Simulation summary

Crystal; Space group; Case; Method; Remark; Result; lab value
HfZrTiN3; P3m1; Mo substituting for Ti, under +3% of biaxial strain in the (0001) plane, 1 in 4; DFT-PBEsol; -; DOS near EF (about ±0.4 eV) 0.362 states/eV per atom; -
zinc-blende AlAs; F-43m; (110) surface, 16.1 Å film; DFT (r2SCAN); -; EA 4.3 eV; AlAs (F-43m): electron affinity = 3.5 eV (300 K)
silver diphosphide; P21/c, #14; (001) surface plane, film thickness 14.5 Å; HSE06@PBE; -; EA 4.9 eV; -
CdZn3O4; P3m1; -; DFT-PBE; -; "lattice parameter a 3.356 Å; unit-cell edge length c 11.05 Å"; -
palladium ditelluride; Pa-3, #205; (001) surface plane, film thickness 10.0 Å; DFT-PBE; -; E_vac − EF 4.5 eV; -
1T-hafnium disulfide; -; atomically thin sheet, 3L; PBE+D3(BJ); -; effective mass of electrons 0.43 m_e; -
zinc selenide; -; (110) surface plane, film thickness 16.2 Å; hybrid DFT (HSE06); -; EA 3.7 eV; electron affinity = 4.12 eV ((110) face, photoemission ionisation energy minus band gap)
C5Mo2Ta3; Immm, #71; -; DFT-PBEsol; -; DOS near EF (about ±0.4 eV) 0.440 states/eV per atom; -
AlB4Ir4Zn; C2/m, #12; -; PET-OMat-S (machine-learned potential); doubtful: it relaxed to a cell whose proportions differ from the given one's by over 8%; softest optical mode frequency at q = 0 (negative if unstable) 95.63 cm^-1; -
antifluorite lithium sulfide; -; (111) surface plane, film thickness 13.1 Å; HSE06@PBE; -; ionization potential 5.3 eV; -
3R-calcium disilicide; R-3m, #166; (11-20) surface plane, film thickness 7.6 Å; WC; -; E_vac − EF 3.5 eV; -
zinc-blende mercury selenide; F-43m, #216; (110) surface plane, film thickness 13.0 Å; DFT (LDA); -; EA 5.1 eV; -
AgAl5; C2/m, #12; substitutional Cd impurity at the Ag site (Cd_Ag), on 1 of 6 sublattice sites; TPSS; -; DOS near EF (about ±0.4 eV) 0.371 states/eV per atom; -
NiSi2; Fm-3m; (111) surface, 9.3 Å film; DFT-PBEsol; -; surface energy 1.2 J m⁻²; -
Sc2Se4Zn spinel; -; -; PET-OMat-S (machine-learned potential); -; ΔEf -1.4 eV atom⁻¹; -
cubic BaSnO3; Pm-3m; neutral Sn vacancy, 35-atom cell; DFT (LDA); -; "M_tot per cell 4 μB; maximum site-projected spin moment 0.389 μB"; -
AsBiGaIn; R3m, #160; (11-20) surface plane, film thickness 6.7 Å; DFT-PBEsol; -; EA 4.2 eV; -
AlO4ScZn; Imma, #74; -; DFT (LDA); -; ΔEf -3.1 eV atom⁻¹; -
Rb4STe; R-3m, #166; neutral vacant Rb site (Va_Rb) (4-fold site), 24-atom simulation cell; SCAN; -; "M_tot per cell 1 μB; maximum site-projected spin moment 0.154 μB"; -
SiSn; Cm, #8; (010) surface plane, H-terminated 4.2 Å slab; DFT (r2SCAN); -; EA 3.0 eV; -
hexagonal close-packed lanthanum; -; (0001) surface plane, film thickness 12.1 Å; r2SCAN+D3(BJ); doubtful: the average over energy may be far from the value at the Fermi level itself, and can even change the other way; DOS near EF (about ±0.2 eV) 1.849 states/eV per atom; -
rutile HfO2; P42/mnm; (001) surface, 19.4 Å film; vdW-DF-C09; -; EA 1.9 eV; HfO2 (phase not stated): electron affinity = 2.5 eV
Ag3Li; Fm-3m, #225; -; DFT-PBEsol; -; mean atomic volume 16 Å³ per atom; -
AlGa3Se2Te2; P3m1, #156; -; PBE+D3(BJ); -; "calculated density 4.948 g/cm3; mean nearest-neighbour (NN) spacing 2.517 Å; lattice parameter a 3.922 Å; unit-cell edge length c 16.36 Å; avg. distance from Ga to its 4 NNs 2.562 Å; avg. distance from Al to its 4 NNs 2.499 Å"; -